Calculated properties

Within DD-PBE0, rhombohedral BiFeO₃ is found to have a calculated largest gap near EF of 2.079 eV, a calculated HOMO-LUMO energy gap ΔEHL of 2.079 eV and a largest on-site spin moment of 3.807 μB. Experimentally, it has an ordered moment of 3.75 μB (R3c, for Fe). Neutral antisite selenium on the sulfur sublattice in SnSSe (space group C2, no. 5) (36-atom simulation cell) was studied in PBE0, where its calculated largest gap near EF equals 3.061 eV and its calculated HOMO-LUMO energy gap ΔEHL equals 3.061 eV. In the lab, SnSSe (alloy, P-3m1) shows a band gap of 1.59 eV (nanostructure, diffuse reflectance). Within DSH, hexagonal YGaO₃ (space group P6₃cm, no. 185) is found to have a calculated largest gap near EF of 6.094 eV and a calculated HOMO-LUMO energy gap ΔEHL of 6.094 eV. Within r2SCAN, Pb substituting for Na in NaSrBO3 (space group P21/c) (1 in 8) is found to have a calculated largest gap near EF of 2.665 eV and a calculated HOMO-LUMO energy gap ΔEHL of 0.950 eV. A lutetium-for-hafnium substitution (site 2 of 2) in Hf₃N₄ (space group C2/m, no. 12) (substituted fraction x = 1/12) was studied in LDA, where its calculated largest gap near EF equals 0.961 eV and its calculated HOMO-LUMO energy gap ΔEHL equals 0.000 eV. In the lab, undoped Hf3N4 (I-43d) shows a band gap of 1.8 eV (at an unstated temperature, by x-ray absorption and emission). Within BLYP+D3(BJ), a neutral vacancy on the zinc sublattice in MgCd₂ZnSe₄ (space group Pm, no. 6) (32-atom simulation cell) is found to have a calculated largest gap near EF of 1.391 eV and a calculated HOMO-LUMO energy gap ΔEHL of 0.000 eV. A neutral vacancy on the nitrogen sublattice (4-fold site) in ScAlN₂ (space group Pmc2₁, no. 26) (32-atom simulation cell) was studied in HSE06, where its calculated largest gap near EF equals 1.324 eV, its calculated HOMO-LUMO energy gap ΔEHL equals 0.303 eV, its net spin magnetisation per cell equals 1 μB and its largest on-site spin moment equals 0.114 μB. Within LDA, Ge₄Si₃ (space group Cm, no. 8) is found to have a calculated largest gap near EF of 0.432 eV and a calculated HOMO-LUMO energy gap ΔEHL of 0.432 eV. A neutral Zn interstitial in CdZn3S3Te (space group R3m) (32-atom cell) was studied in evGW0@r2SCAN, where its calculated largest gap near EF equals 2.735 eV and its calculated HOMO-LUMO energy gap ΔEHL equals 2.735 eV. A tin-for-silicon substitution in hexagonal WSi₂ (substituted fraction x = 1/18) was studied in HSE06, where its calculated largest gap near EF equals 0.326 eV and its calculated HOMO-LUMO energy gap ΔEHL equals 0.326 eV. In experiments on WSi2 (hexagonal, P6222), the band gap is 0.4 eV (film, from temperature dependence of resistivity, resistivity versus temperature). Neutral antisite sulfur on the selenium sublattice (site 2 of 6) in Sn₃GeS₂Se₆ (space group P3m1, no. 156) (36-atom simulation cell) was studied in B3LYP, where its calculated largest gap near EF equals 1.137 eV and its calculated HOMO-LUMO energy gap ΔEHL equals 1.137 eV. A neutral vacancy on the oxygen sublattice (site 2 of 4) in MgZn₇O₈ (space group C2/m, no. 12) (48-atom simulation cell) was studied in HISS, where its calculated largest gap near EF equals 2.464 eV and its calculated HOMO-LUMO energy gap ΔEHL equals 2.464 eV. C substituting for P in Al2NP (space group Pmc21) (6.25% C) was studied in N12, where its calculated largest gap near EF equals 0.652 eV and its calculated HOMO-LUMO energy gap ΔEHL equals 0.000 eV. Within EV93, Sc₇NiBr₁₂ (space group R3̄, no. 148) is found to have a calculated largest gap near EF of 0.384 eV and a calculated HOMO-LUMO energy gap ΔEHL of 0.242 eV. A neutral Ga interstitial in ZnGa6SnN8 (space group Pm) (32-atom cell) was studied in HSE06, where its calculated largest gap near EF equals 0.812 eV and its calculated HOMO-LUMO energy gap ΔEHL equals 0.000 eV. Ge substituting for Si (site 5 of 5) in SnSi7C8 (space group Pmm2) (14.3% Ge) was studied in r2SCAN, where its calculated largest gap near EF equals 1.435 eV and its calculated HOMO-LUMO energy gap ΔEHL equals 1.435 eV. Within PBEsol, a germanium-for-aluminum substitution in Sr₂AlNbO₆ (space group Fm3̄m, no. 225) (substituted fraction x = 1/4) is found to have a calculated largest gap near EF of 3.102 eV and a calculated HOMO-LUMO energy gap ΔEHL of 0.000 eV. A neutral native oxygen interstitial in Na₂MoO₄ (space group Fddd, no. 70) (28-atom simulation cell) was studied in RS-DDH, where its calculated largest gap near EF equals 6.988 eV and its calculated HOMO-LUMO energy gap ΔEHL equals 6.988 eV. In the lab, undoped Na2MoO4 (Fd-3m) shows an optical gap of 4.57 eV (absorption edge from [F(R)hv]^2 plot, UV-Vis diffuse reflectance). Se substituting for S (2-fold site) in NaH2S2O4 (space group C2) (1 in 8) was studied in SCAN, where its calculated largest gap near EF equals 3.896 eV and its calculated HOMO-LUMO energy gap ΔEHL equals 3.896 eV. stibnite Sb₂S₃ was studied in HSE06+D3(BJ), where its calculated largest gap near EF equals 1.698 eV and its calculated HOMO-LUMO energy gap ΔEHL equals 1.698 eV. In experiments on it, the band gap is 1.72 eV (stibnite). Within DD-r2SCANH, FrAu₃Se₂ (space group P3̄m1, no. 164) is found to have a calculated largest gap near EF of 3.460 eV and a calculated HOMO-LUMO energy gap ΔEHL of 3.460 eV. A hafnium-for-magnesium substitution in cubic Mg₂Ge (substituted fraction x = 1/16) was studied in HSE03 (remark: doubtful: the moment doesn't fit the electron count, so bands are partly filled on this k-mesh), where its calculated largest gap near EF equals 0.606 eV, its calculated HOMO-LUMO energy gap ΔEHL equals 0.000 eV, its net spin magnetisation per cell equals 0.750 μB and its largest on-site spin moment equals 0.290 μB. Experimentally, undoped Mg2Ge (CaF2 type, Fm-3m) has a band gap of 0.57 eV (indirect, optical). A ruthenium-for-silicon substitution in pyrite-type SiN₂ (substituted fraction x = 1/16) was studied in DD-PBE0, where its calculated largest gap near EF equals 3.321 eV, its net spin magnetisation per cell equals 2 μB and its largest on-site spin moment equals 1.533 μB. Within HSE06, a cadmium-for-palladium substitution in pyrite-type PdN₂ (25% Cd-doped) is found to have a calculated largest gap near EF of 0.370 eV and a calculated HOMO-LUMO energy gap ΔEHL of 0.000 eV.